Computed values

* In2MnCoO6 in P21/c, transition: Curie: r2SCAN+U fit to orders mean-field Curie temperature from energy mapping 153 K, paramagnetic Curie temperature θ_p by total-energy mapping of magnetic orders 152 K, magnon band width W_mag (fit to spin configurations) 60 meV, spin wave stiffness coefficient from exchange constants fitted to spin configurations 55 meV Å²
* Lu5Ir3 in P63/mcm: r2SCAN cell volume per atom 21.6 Å³/atom
* CsGeH3 in P21/m: r2SCAN cell volume per atom 21.8 Å³/atom
* Fe2Ca2O5 in Ima2: r2SCAN+rVV10 max. atomic moment 3.72 μB, saturation magnetisation μ_0M_s 0.00 T, min(E_non-FM) − E_FM -304 meV per magnetic atom; vs experiment: Fe2Ca2O5 (Pnma): ordered moment 4.5 μB (for Fe, 4.2 K)
* Mn2NiCl6 in P-1: r2SCAN+U+rVV10 max. atomic moment 4.46 μB, saturation magnetisation μ_0M_s 0.61 T, min(E_non-FM) − E_FM -23 meV per magnetic atom
* Li2OHI in Pnma: HSE06 calculated direct gap E_g^dir 5.57 eV
* Fe5NaO8 in R3m: r2SCAN net magnetic moment μ 0.71 μ_B/atom
* PdAcYSe3 in Cmcm: r2SCAN net magnetic moment μ 0.00 μ_B/atom
* Be3Sc5B12 in P-6m2: PBE elastic shear modulus 187 GPa, elastic modulus (E) 420 GPa
* VMgO2 in R-3m: r2SCAN max. atomic moment 2.09 μB, saturation magnetisation μ_0M_s 0.00 T, min(E_non-FM) − E_FM -343 meV per magnetic atom
* Ru2MoB in Cmcm: r2SCAN cell volume per atom 12.0 Å³/atom
* Zn(OH)2·3H2O in P1: r2SCAN+rVV10 cell volume per atom 7.4 Å³/atom
* VWB2O6 in R-3: r2SCAN+U E_form -2.41 eV/atom
* KBH4 in Fm-3m: r2SCAN cell volume per atom 12.9 Å³/atom; vs experiment: KBH4 (P42/nmc): volume 12.01 Å³/atom (diffraction)
* AuNaCl2 in C2/m: HSE06+D3 cell volume per atom 24.8 Å³/atom
* (SBrF2)(AsF6) in P21: r2SCAN+D4 E_form -1.86 eV/atom